DFT results

We ran r2SCAN+rVV10 on MgHgSb4 (magnesium mercury antimonide) in F222, no. 22 and found that its V/N is 31.1 Å³ per atom.

When LiMgAlO3 in Imm2 is calculated with r2SCAN meta-GGA, the V/N is 8.3 Å³ per atom.

When lithium niobate-type ZnGeO3 is calculated with HSE06 hybrid DFT, the V/N is 9.5 Å³ per atom.

When Th4GeSi in I422, no. 97 is calculated with r2SCAN meta-GGA, the V/N is 27.6 Å³ per atom.

When UWO6 (uranium tungsten oxide) in R-3, no. 148 is calculated with r2SCANh, the V/N is 14.7 Å³ per atom.

When PbS (lead sulfide) in Pnma, no. 62 is calculated with HSE06+D3, the V/N is 24.9 Å³ per atom. Experiment gives PbS (Fm-3m) a volume of 25.86 Å³/atom (120 K, diffraction).

We ran r2SCAN+rVV10 on N2H8K10NaZn6RhF28 in P1, no. 1 and found that its V/N is 12.6 Å³ per atom.

We ran r2SCAN+rVV10 on GaIn3LiP3TeS in C2, no. 5 and found that its V/N is 24.9 Å³ per atom.

We ran r2SCAN meta-GGA on Rh2PdIn3Ge4 (rhodium palladium indium germanide) in I4/mmm, no. 139 and found that its V/N is 18.4 Å³ per atom.

When marcasite-type RuSb2 is calculated with r2SCAN meta-GGA, the V/N is 21.5 Å³ per atom. In experiments on it, the volume is 21.05 Å³/atom (diffraction).

We ran vdW-DF-cx on TaOBr2 in C2/m, no. 12 and found that its V/N is 22.8 Å³ per atom.

We ran SCAN on BaLaIr2Si6 in P4mm and found that its V/N is 18.4 Å³ per atom.

When Ti5V2MnFe16Si8 in I4/mmm is calculated with r2SCAN meta-GGA, the V/N is 11.1 Å³ per atom.

We ran r2SCAN meta-GGA on Na4Ga3Ti3O12I in P-43n and found that its V/N is 18.3 Å³ per atom.

When DyMg7 in Cmcm is calculated with r2SCAN meta-GGA, the V/N is 24.0 Å³ per atom.

We ran r2SCAN+rVV10 on Hg2Se5 (mercury selenide) in C2, no. 5 and found that its V/N is 26.4 Å³ per atom.

When Mg2VO3 (magnesium vanadium oxide) in P-3m1, no. 164 is calculated with r2SCAN+U, the V/N is 9.5 Å³ per atom.

When CuFe4Au3O8 (copper iron gold oxide) in R-3m, no. 166 is calculated with r2SCAN+U, the V/N is 12.2 Å³ per atom.

We ran r2SCAN+rVV10 on half-Heusler LiMgP in F-43m and found that its V/N is 17.8 Å³ per atom.

When LiZr3N4 (lithium zirconium nitride) in Pm-3m, no. 221 is calculated with r2SCAN meta-GGA, the V/N is 11.5 Å³ per atom.

When TiNbTe4 (titanium niobium telluride) in P2/c, no. 13 is calculated with r2SCAN+D4, the V/N is 27.8 Å³ per atom.

We ran r2SCAN meta-GGA on intermetallic Ti4Os3 in R-3, no. 148 and found that its V/N is 14.9 Å³ per atom.

When W2MoB3 (tungsten molybdenum boride) in Cmcm, no. 63 is calculated with r2SCAN+D4, the V/N is 10.2 Å³ per atom.

When Te3Se in P3m1, no. 156 is calculated with r2SCAN+rVV10, the V/N is 30.9 Å³ per atom.

When intermetallic V2Mn5Co2Al3 in I4mm, no. 107 is calculated with r2SCAN meta-GGA, the V/N is 13.0 Å³ per atom.

When intermetallic CaBi2 in Cmmm, no. 65 is calculated with r2SCAN+rVV10, the V/N is 30.7 Å³ per atom. Experimentally, CaBi2 (Cmcm) has a volume of 30.82 Å³/atom (diffraction).

We ran r2SCAN+U on KVO2 (potassium vanadium oxide) in C2/m, no. 12 and found that its V/N is 12.4 Å³ per atom.

When Zr2WN2 (zirconium tungsten nitride) in P4/nmm, no. 129 is calculated with r2SCAN meta-GGA, the V/N is 12.9 Å³ per atom.

When Y2GeTe7 in Cmmm, no. 65 is calculated with optB86b-vdW, the V/N is 29.5 Å³ per atom.

When SnPbZn12Nd4Ge4 in Pmm2, no. 25 is calculated with r2SCAN meta-GGA, the V/N is 19.7 Å³ per atom.

We ran r2SCAN+rVV10 on BeBi2B2O7 in P-42_1m, no. 113 and found that its V/N is 10.4 Å³ per atom.

We ran HSE06+D3 on 4H-SnS2 in P63mc and found that its V/N is 21.8 Å³ per atom.